cubic Au1 Co3 (Pm-3m) was studied in EAM (force field), where its lowest optical phonon frequency at Γ (imaginary shown as negative) equals 137.1 1/cm.
Within mBJ, BaSnTi2O6 (Amm2) is found to have an electron effective mass of 1.15 m_0.
Within r2SCAN+rVV10, trigonal Bi4 S1 Se1 (P3m1) is found to have a mean density of states in a window of roughly ±0.4 eV centred on E_F of 0.405 states/eV per atom.
Within DFT (PBEsol), ThCr2Si2-type BaPd2As2 (I4/mmm) (+3.6% biaxial strain in the (001) plane, other dimensions held) is found to have a mean density of states in a window of roughly ±0.2 eV centred on E_F of 0.460 states/eV per atom, a total energy per atom referenced to zero strain of 28.59 meV per atom and a mean in-plane stress (negative in compression) of 5.901 GPa.
lonsdaleite germanium ([11-20] axis strained by +1%, remaining dimensions unchanged) was studied in Tersoff (force field), where its total energy per atom referenced to zero strain equals 1.095 meV per atom and its uniaxial tensile stress (negative in compression) equals 1.541 GPa.
Ge2SSe (P1) was studied in DFT-LDA, where its heat of formation equals -0.28 eV per atom.
When unstrained La2O3 (P-3m1) is measured, the highest zone-centre phonon is 408 cm⁻¹ (single crystal, Raman spectroscopy). Within MACE-MPA-0 (machine-learned potential), hexagonal lanthanum sesquioxide (uniaxial strain ε = -1.5% along [1-100]) (remark: without LO-TO splitting) is found to have a highest optical phonon frequency at Γ of 409 1/cm.
Within DFT (PBE), Ba2ZrTiO6 (Amm2) (remark: doubtful: it includes the strain energy of another functional's geometry) is found to have a heat of formation of -3.17 eV per atom.
In the lab, unstrained TiN (Fm-3m) shows a volume of 9.51 Å³/atom (diffraction). Within DFT (PBE), titanium(III) nitride (biaxially strained by +1.5% in the (001) plane) is found to have a mean atomic volume of 9.8 Å3/atom.
Within MACE-MPA-0 (machine-learned potential), InGaAlP3 (P3m1) is found to have a lowest optical phonon frequency at Γ (imaginary shown as negative) of 61.01 1/cm.
orthorhombic lanthanum orthotantalate (Pmn21) was studied in DFT-LDA, where its electron effective mass equals 0.75 m_0.
Within PBE0@PBE, orthorhombic Li2 Nb1 O6 Ta1 (Amm2) is found to have a computed band gap E_g of 6.13 eV.
Within SevenNet-0 (machine-learned potential), trigonal C1 Ti1 W1 (P3m1) (biaxially strained by -1% in the (10-10) plane) is found to have a total energy per atom referenced to zero strain of 3.303 meV per atom and a mean in-plane stress (negative in compression) of -4.092 GPa.
Within DFT (PBEsol), L10 NiFe (P4/mmm) ([110], [001] shear strain component = +3.6%) is found to have a mean nearest-neighbor separation of 2.438 Å, a shortest Ni–X distance (X in the first shell) of 2.438 Å and a maximum first-shell Ni–neighbour separation r_max of 2.528 Å.
rhombohedral Pb2 S1 Se1 (R-3m) was studied in DFT (PBE), where its Hill-averaged shear modulus G_H equals 28.56 GPa, its Young's modulus E in the Hill approximation equals 71.91 GPa, its C11 equals 85.69 GPa, its C12 equals 26.41 GPa and its C13 equals 37.30 GPa.
Within DFT (PBE), In2GeHfO7 (Cm) (remark: doubtful) is found to have a lattice constant a of 6.744 Å.
Within PET-MAD-S 1.6 (machine-learned potential), CdGeN2 (R3m) is found to have a Hill-averaged shear modulus G_H of 51.56 GPa, a Young's modulus E in the Hill approximation of 136.3 GPa, a C11 of 183.8 GPa, a C12 of 77.71 GPa, a C13 of 87.43 GPa and a C33 of 308.4 GPa.
trigonal Al2 As3 Ga4 N3 (P3m1) was studied in rev-vdW-DF2, where its mean density of states in a window of roughly ±0.4 eV centred on E_F equals 0.081 states/eV per atom.
orthorhombic Al3 As2 Sb1 (Imm2) ([100], [001] shear strain component = +1.12%) was studied in DFT (PBE), where its mean nearest-neighbor separation equals 2.514 Å, its shortest As–X distance (X in the first shell) equals 2.487 Å and its maximum first-shell As–neighbour separation r_max equals 2.518 Å.
orthorhombic Al1 As1 In2 Sb2 (F222) (biaxially strained by -1.5% in the (001) plane) was studied in TPSS, where its mean density of states in a window of roughly ±0.2 eV centred on E_F equals 0.416 states/eV per atom and its mean in-plane stress (negative in compression) equals -1.671 GPa.
Within Stillinger-Weber (force field), monoclinic Cd4 S2 Se1 Te1 (Pm) is found to have a mean atomic volume of 27.6 Å3/atom.
Within DFT (PBEsol), monoclinic Cd2 S1 Se1 (Cm) is found to have a mean atomic volume of 26.5 Å3/atom.
rhombohedral Ge3 Sn1 (R3m) (uniaxial strain ε = +1.5% along [11-20]) was studied in DFT (PBE), where its mean density of states in a window of roughly ±0.2 eV centred on E_F equals 0.079 states/eV per atom, its total energy per atom referenced to zero strain equals 1.455 meV per atom and its uniaxial tensile stress (negative in compression) equals 1.212 GPa.
Within GLLB-SC, trigonal Mg3 S2 Se3 Te1 Zn3 (P31m) is found to have a hole effective mass (harmonic mean over directions) of 0.451 m_0.